| compound | space group | case | theory | remark | result | experimental value |
|---|---|---|---|---|---|---|
| AlZn2SbO6 | R3 | - | MACE-MPA-0 (machine-learned potential) | - | single-crystal elastic constant C44 78.40 GPa; Poisson's ratio (Hill) 0.296; speed of sound (longitudinal, polycrystalline) 7.133 km s⁻¹; S-wave velocity of the polycrystalline material 3.837 km s⁻¹; Debye temperature from elastic constants 583.3 K | - |
| MgMnSe2 | P4/mmm | - | HSE06 | not the ground state; doubtful | theoretical bandgap energy 1.22 eV | - |
| C28H12F4N4O2S2 | P-1 | under 3 GPa | rVV10 | without LO-TO splitting | highest Γ-point phonon frequency 3148 cm-1 | - |
| Co2Hf2InIr2Pb | P-4m2 | - | PET-OMat-S (machine-learned potential) | - | single-crystal elastic constant C44 79.72 GPa; Poisson's ratio (Hill) 0.329; speed of sound (longitudinal, polycrystalline) 4.069 km s⁻¹; S-wave velocity of the polycrystalline material 2.055 km s⁻¹; Debye temperature from elastic constants 267.1 K | - |
| B7N2P3As2 | R3m | - | r2SCAN | - | a-axis lattice constant 3.119 Å; c 53.19 Å; calculated density 3.852 g/cm3; mean nearest-neighbour (NN) spacing 1.828 Å | - |
| CCdFKO3 | P-6m2 | - | PBEsol+D3(BJ) | - | average volume per atom 13.6 Å^3/atom | volume = 14.44 Å³/atom (293 K, diffraction) |
| NaO5PZr | C2/c | (001)-plane biaxial strain: +3.6%, cell clamped out of plane | PBEsol | doubtful | electron band mass 1.35 mₑ | - |
| Ir2Mo3 | P4/mmm | - | PBEsol | - | E_form -0.19 eV atom⁻¹ | - |
| Cd2Mg3Te6Zn | P-4m2 | +0.5% strain applied along the [001] axis | HSE06 | - | theoretical bandgap energy 2.33 eV | - |
| NiS2 | R-3m | - | PBEsol+DMFT | - | theoretical bandgap energy 0.00 eV | NiS2 (cubic pyrite, Pa-3): band gap = 0.3 eV (300 K, optical studies) |
| Co4NiRh3 | Pm | - | PBEsol | - | shortest Rh–X distance (X in the first shell) 2.485 Å; longest Rh–neighbour distance in the first coordination sphere 2.643 Å | - |
| PRbZn | P-6m2 | - | optB88-vdW | - | bulk modulus K 48 GPa | - |
| LuCuO3 | Pbcm | - | MACE-MPA-0 (machine-learned potential) | - | lowest zone-centre optic mode frequency (negative when imaginary) 58.97 cm-1 | - |
| C4H8N2O2Se | P-1 | - | mBEEF | - | theoretical Eg^dir 2.814 eV | - |
| PbMgSe2 | C2/m | - | PET-MAD-S 1.6 (machine-learned potential) | - | E_form -1.02 eV atom⁻¹ | - |
| zinc-blende BeS | F-43m | +1.5% biaxial strain in the (111) plane, other dimensions held | SevenNet-0 (machine-learned potential) | - | energy relative to the unstrained structure 4.752 meV atom⁻¹; avg. in-plane stress (+ = tension) 3.379 GPa | - |
| BaCo2Si | Pmmn | - | optPBE-vdW | - | theoretical bandgap energy 0.00 eV | - |
| AlBGaP3 | Imm2 | - | MACE-MPA-0 (machine-learned potential) | - | bulk modulus K 87 GPa | - |
| C3H7NO2 | P-1 | under 1 GPa | HSE06+D3 | doubtful: two programs disagree under rVV10 | c 6.978 Å | - |
| AgPt2 | I4/mmm | - | r2SCAN | - | electronic DOS in a window of about ±0.4 eV centered on the Fermi energy 0.996 states/eV per atom | - |
| monoclinic Ga2S3 | Cc | - | HSE06 | - | electron band mass 0.27 mₑ | - |
| Li3SbO4 | C2/m | - | PBEsol | - | average nearest-neighbor distance at the 6-coordinate Sb site 2.016 Å | - |
| GaY3Zn2 | P-3m1 | - | PBEsol | - | bulk modulus K 70 GPa | - |
| SSc3 | Cmcm | -3% strain applied along the [010] axis | MACE-MPA-0 (machine-learned potential) | - | energy relative to the unstrained structure 3.690 meV atom⁻¹; uniaxial stress σ (positive in tension) -2.064 GPa | - |
| Co2Si2Zr | I4/mmm | -3% strain applied along the [100] axis | r2SCAN | - | average volume per atom 13.1 Å^3/atom | - |
| CdO4Sn3 | I4mm | under 2 GPa | HSE06+D3 | - | relative volume change -4.435 % | - |
| chalcopyrite CdGeP2 | - | - | HLE17 | - | median ħω of optical transitions 4.261 eV | - |
| AgPd3Sc2 | P4mm | - | rMS-RPBEl | - | electronic DOS in a window of about ±0.2 eV centered on the Fermi energy 0.601 states/eV per atom | - |
| AsCaO3 | R-3 | - | r2SCAN | - | E_form -2.08 eV atom⁻¹ | - |
| C6H7NO3 | P2_1/m | under 6 GPa | r2SCAN+D3(BJ) | - | longest O–neighbour distance in the first coordination sphere 1.446 Å; relative volume change -18.96 % | - |
| AgCu3Ni2 | P4/mmm | - | PBEsol | - | electronic DOS in a window of about ±0.2 eV centered on the Fermi energy 0.944 states/eV per atom; isotropic shear modulus μ (Hill approximation) 49.81 GPa; VRH Young's modulus 136.4 GPa; single-crystal elastic constant C11 245.2 GPa; single-crystal elastic constant C12 110.8 GPa; single-crystal elastic constant C13 166.1 GPa | - |
| O6PbSr2Zr | C2/m | - | r2SCAN | - | average volume per atom 14.3 Å^3/atom | - |